* rock salt ScN: MS2 calculated band gap 0.25 eV [measured: band gap = 0.9 eV]
* MgCdSeTe (Pmm2): PBE0 calculated band gap 2.66 eV
* GaY3N4 (P-43m): GW (G0W0 from PBE) calculated band gap 1.11 eV
* GeTiO3 (R-3): vdW-DF2 calculated band gap 1.87 eV
* Ge1 Sn1 Te2 (R-3m, rhombohedral): HSE06@PBE calculated band gap 0.36 eV
* Ca2FeH6 (Fm-3m), on the lattice of Ca2OsH6: DFT (PBE) calculated band gap 1.35 eV
* 2H-AgInO2 (P63/mmc): PBE+U calculated band gap 0.25 eV [measured: AgInO2 (α, delafossite, R-3m): band gap = 1.92 eV]
* HgSe (F-43m), on the lattice of HgS: WC calculated band gap 0.00 eV [measured: unstrained HgSe (F-43m): band gap = 0.0 eV (zero-gap material)]
* S1 Se3 Sn4 Te4, atomically thin sheet, +2% in-plane biaxial strain: r2SCAN+D3(BJ) calculated band gap 0.00 eV
* Cl16 Ga4 Hg11 P4 (C2/m, monoclinic), +2% [001] uniaxial strain, lateral dimensions fixed: DFT-LDA calculated band gap 1.91 eV
* La1 Li1 O1 S1 (P4/nmm, tetragonal): DFT-LDA calculated band gap 3.02 eV
* Hf8C5 (R-3m): DFT-LDA calculated band gap 0.00 eV
* C1 N2 Ta1 V2 (P3m1, trigonal): DFT-LDA calculated band gap 0.00 eV
* Sn4SiGe3 (P3m1), +3% biaxial strain in the (0001) plane: LAK calculated band gap 0.00 eV
* MoP (P63/mmc), started as NiAs type: DFT-LDA calculated band gap 0.00 eV [measured: MoP (P-6m2): band gap = 0 eV (a metal, no gap)]
* Al1 Ga1 In2 N4 (P3m1, trigonal): WC calculated band gap 0.18 eV
* Bi5 Ga1 Se4 Te5 (P3m1, trigonal): HSE06@PBE calculated band gap 0.54 eV
* SnBiSbTe4 (R3m): LDA (VWN) calculated band gap 0.21 eV
* Ga2 Mg1 O6 Si1 (P-6m2, hexagonal), at a pressure of 3 GPa: HSE03 calculated band gap 1.77 eV
* cubic double perovskite Cs2InSbBr6, biaxial ε∥ = -2%, (111) plane: DFT (PBEsol) calculated band gap 0.00 eV
* Hf2 O8 Ti1 Zr1 (Pmm2, orthorhombic), at a pressure of 15 GPa: hybrid DFT (HSE06) calculated band gap 3.92 eV
* As1 F1 Mg1 Zn1 (P3m1, trigonal), at a pressure of 6 GPa: HSEsol calculated band gap 1.54 eV
* Cd2 Hg1 S2 Se1 (P3m1, trigonal): WC (remark: doubtful: the gap is so narrow that the bands may be crossed or inverted) calculated band gap 0.04 eV
* RuPtNi2Al4 (R-3m): DFT-LDA calculated band gap 0.00 eV
* O6 Sr2 Ti1 Zr1 (P4mm, tetragonal): DFT (PBE) calculated band gap 2.62 eV
* monoclinic ZrO2 (P2_1/c, monoclinic), biaxial ε∥ = -2.25%, (010) plane: HSE06@PBE calculated band gap 5.74 eV [measured: unstrained ZrO2 (monoclinic, P21/c): band gap = 5.83 eV (direct)]
* Ag3 Ga3 Ta1 Y1 (P-4m2, tetragonal): DFT (r2SCAN) calculated band gap 0.00 eV
* Hg1 S2 Zn1 (P3m1, trigonal), +3% [11-20] uniaxial strain: HSE06@PBE calculated band gap 1.40 eV
* Ag1 As2 Ca1 Co1 (I-4m2, tetragonal), biaxial ε∥ = -1%, (001) plane: DFT (PBE) calculated band gap 0.00 eV
* Cd4 Mg1 O8 Zn3 (Pm, monoclinic), -2.4% [001] uniaxial strain: HSE06@PBE calculated band gap 1.82 eV
* In3 Sn1 (Cmmm, orthorhombic), biaxial ε∥ = -0.75%, (010) plane: DFT-LDA calculated band gap 0.00 eV [measured: unstrained In3 Sn1 (I4/mmm): band gap = 0 eV (a metal, no gap)]
* Re1 S1 Te3 W1, atomically thin sheet: rev-vdW-DF2 calculated band gap 0.00 eV